crystal; space group; case; theory; remark; result; experiment
hexagonal Ni2In; -; under an applied pressure of 6 GPa; TPSS; -; density of states N(E) averaged over approximately EF ± 0.2 eV 0.654 states/eV per atom; -
ZnSnSeTe; P-6m2; -; r2SCAN+rVV10; -; formation energy per atom -0.22 eV/atom; -
In2BAl2N5; R3m; -; rVV10; -; direction-averaged hole mass mh (harmonic mean) 0.471 m_0; -
TlInS3; R3m; +2% isotropic strain within the (0001) plane; LDA; -; calculated bandgap energy 0.00 eV; -
ordered Al0.5Ga1.5O3; R3; -1% isotropic strain within the (0001) plane; PBE; -; "a-axis length 4.946 Å; lattice parameter c 13.58 Å; density 5.752 g/cm³; average distance from each atom to its closest neighbor 1.915 Å; shortest bond length from Al to its first coordination sphere 1.886 Å; distance from aluminum to the furthest atom in its first coordination sphere 1.978 Å"; -
GaAl2P3; P3m1; -; LDA; -; "a-axis length 3.833 Å; lattice parameter c 9.388 Å; density 3.011 g/cm³; average distance from each atom to its closest neighbor 2.345 Å; shortest bond length from Al to its first coordination sphere 2.347 Å; distance from aluminum to the furthest atom in its first coordination sphere 2.355 Å"; -
ZrTa3Nb4N8; P3m1; +0.75% isotropic strain within the (0001) plane; PBE; -; lattice strain Δd/d0 of the (0001) planes -0.378 %; -
LuAgSe2; P212121; -; PBEsol; -; calculated lowest direct bandgap 0.988 eV; -
Na2AgCuO4; Amm2; +1.5% isotropic strain within the (100) plane; mBJ; -; calculated bandgap energy 1.93 eV; -
ordered Sn0.25Ge0.25Si0.5O2; Pm; +2% isotropic strain within the (001) plane; rigid-ion Morse (force field); -; "strain energy 9.905 meV/atom; ⟨σ∥⟩ (tension positive) 8.196 GPa"; -
cubic BaSnO3; Pm-3m; -; vdW-DF-cx; -; formation energy per atom -2.50 eV/atom; -
monoclinic Ga2O3; -; +4.5% isotropic strain within the (001) plane; PBE+D3(BJ); -; cell volume per atom 11.6 Å3/atom; unstrained Ga2O3 (C2/m): volume 10.44 Å³/atom (273 K, diffraction)
Ti4Pt3NiGe4; R3m; +1.5% biaxial strain in the (0001) plane; r2SCAN; doubtful; electron effective mass 2.41 m_0; -
InGa2As3; P3m1; -; PBEsol; -; lowest Γ-point phonon frequency excluding acoustic modes (imaginary reported as negative) 42.17 cm^-1; -
Ba2ZrTiO6; Fm-3m; +0.5% uniaxial strain along [110]; rigid-ion Morse (force field); -; "strain energy 0.252 meV/atom; applied uniaxial stress (σ > 0 for tension) 1.175 GPa"; -
VO2; I41/amd; -; r2SCAN; -; "density of states N(E) averaged over approximately EF ± 0.2 eV 0.377 states/eV per atom; spin polarization near the Fermi level 100 %; max. atomic spin moment ms 0.896 μ_B; relative energy E_rel (reference: I4/mmm structure) -58.06 meV/atom"; -